Computed values

formula  symmetry  system  measured  theory  remark  result
Sn2ZnO3  C2/m  (100) surface, 13.3 Å film  -  LDA  -  E_vac − E_VBM 4.90 eV
tetragonal platinum monosulfide (1 0 1) surface  -  thickness t = 12.1 Å  -  r2SCAN  -  average nearest-neighbor distance 2.284 Å; slab thickness between the outermost nuclei 10.45 Å; smallest interatomic separation 2.227 Å
PdTeSe  P2_13  -  -  LDA  -  formation energy -0.33 eV atom⁻¹
B1 rubidium fluoride (0 0 1) surface  -  thickness t = 17.2 Å  -  r2SCAN  -  E_vac − E_VBM 6.05 eV
ordered ZnS0.75Te0.25 (11-20) surface  P3m1  thickness t = 9.8 Å  -  r2SCAN  -  E_vac − E_CBM 3.29 eV
ordered MnS0.5Se0.5  R-3m  point defect V_Se^{×}, cell size N_atoms = 28  -  PBEsol  -  mean outward relaxation of the nearest neighbours around the defect 0.400 Å; maximum host-atom displacement Δr_max 0.417 Å
ScInO3 (11-20) surface  R3c  thickness t = 5.4 Å  -  r2SCAN  -  E_vac − E_VBM 6.73 eV
Sb2Se2Te  -  point defect Cl_Te in a sheet, biaxial ε_∥ = +1.5%, doping level 1 in 7  -  PBE  -  lattice constant a 4.209 Å; thickness excluding van der Waals radii 6.891 Å; average bond length at the dopant site (3 nearest neighbors) 2.964 Å; relative change in area per atom 0.000 %
MgAl2  Cmmm  neutral Al vacancy (site 3 of 3), 36-atom cell, Mg-rich  -  r2SCAN+rVV10  doubtful: it includes the strain energy of another functional's geometry  defect formation energy 0.91 eV
rock-salt lead(II) selenide  -  -  volume = 28.45 Å³/atom (120 K, diffraction)  rev-vdW-DF2  -  volume 29.4 Å^3/atom
MgZn5O6  P3m1  point defect V_Zn^{×} (site 3 of 5), cell size N_atoms = 36  -  PBE  -  mean outward relaxation of the nearest neighbours around the defect 0.277 Å; maximum host-atom displacement Δr_max 0.371 Å
bcc molybdenum (1 1 1) surface  -  thickness t = 8.1 Å  -  PBEsol  -  average nearest-neighbor distance 2.561 Å; slab thickness between the outermost nuclei 6.704 Å; smallest interatomic separation 2.448 Å
Zr2TiSnN4Cl4  Fmm2  point defect Sb_Zr, substitution level 1/6  -  vdW-DF-C09  doubtful: it includes the strain energy of another functional's geometry  ΔE_sub 6.26 eV
WMo2  Fmmm  (001) surface, 6.7 Å film  -  optB86b-vdW  doubtful: it includes the strain energy of another functional's geometry  γ_surf 3.28 J/m^2
Tl2CdSnTe4 (1 0 0) surface  I-42m  thickness t = 4.3 Å  -  r2SCAN+rVV10  -  E_vac − E_VBM 5.40 eV
TiVO4  P-42_1m  neutral antisite vanadium on the Ti sublattice, cell size N_atoms = 24  -  r2SCAN  -  density of states N(E) averaged over approximately E_F ± 0.4 eV 0.318 states/eV per atom; spin polarization P close to the Fermi level 99.31 %; total spin magnetic moment of the cell 5 μB; max. atomic spin moment m_s 1.176 μB